Calculated properties

TaTiSi (space group F-43m)
functional: GGA-PBEsol
formation energy from the elements: 0.66 eV per atom

Mg3CdZn2O6 (space group Pm)
functional: GGA-PBE
formation energy from the elements: -1.95 eV per atom

Pb7SiC8 (space group P3m1)
functional: rSCAN
calculated bandgap: 0.00 eV

tetragonal perovskite lead titanium oxide
functional: GGA-PBE
remark: doubtful
CBM effective mass: 1.05 m_e

HfVC (space group Pnma)
functional: r2SCAN meta-GGA
remark: doubtful: it includes the strain energy of another functional's geometry
formation energy from the elements: -0.55 eV per atom

AlGa2N3 (space group Imm2), +1.5% biaxial strain in the (001) plane
functional: GGA-PBEsol
lowest ω_opt(Γ) (< 0 if imaginary): 177.3 1/cm
average high-frequency dielectric constant: 5.502
directionally averaged long-wavelength refractive index: 2.345

Cu4Co3Ni (space group P4/mmm)
functional: MACE-MPA-0 (machine-learned potential)
remark: without LO-TO splitting
top zone-centre optical mode: 249 1/cm

BaSrPdO3 (space group Imm2)
functional: GGA-PBEsol
hole effective mass mh* harmonically averaged over directions: 2.099 m_e

ordered W0.25Mo0.75Se0.5Te1.5 (space group Pm), +1% biaxial strain in the (001) plane, other dimensions held
functional: rev-vdW-DF2
energy relative to the unstrained structure: 2.341 meV per atom
half-trace of the in-plane stress tensor (compression negative): 1.623 GPa

WVS4 (space group P-6m2), -1% biaxial strain in the (0001) plane
functional: SCAN
magnetization M: 0.16 μB per atom

Mo2Se3Te (space group P3m1), -0.8% biaxial strain in the (0001) plane
functional: GLLB-SC
calculated bandgap: 0.97 eV
observed: Mo2Se3Te (alloy, P63/mmc): optical gap 1.42 eV (1 layer, photoluminescence peak)

Fe5Co3 (space group Im-3m)
functional: SevenNet-l3i5 (machine-learned potential)
mean atomic volume: 10.8 A^3/atom

InGaSe2 (space group P-6m2), on the lattice of InGaS2
functional: PBE+D3(BJ)
⟨dNN⟩: 2.509 angstrom
mean bond length between the Se site and its 3 nearest neighbours: 2.521 angstrom

α-molybdenum diboride (space group P6/mmm), -2% biaxial strain in the (0001) plane
functional: PET-OMAD-S (machine-learned potential)
lowest ω_opt(Γ) (< 0 if imaginary): 335.9 1/cm

Li2NbOsO6 (space group R3), -2.4% biaxial strain in the (0001) plane
functional: GGA-PBE
mean atomic volume: 10.3 A^3/atom

Mn2Ta2O7 (space group Fd-3m), +0.8% biaxial strain in the (001) plane
functional: GGA-PBE
remark: not the ground state
mass density: 6.935 g cm⁻³
⟨dNN⟩: 2.051 angstrom
minimum first-shell coordination distance d_min of Mn: 2.247 angstrom
maximum first-shell Mn–neighbour separation r_max: 2.247 angstrom
(001) out-of-plane strain: -0.535 %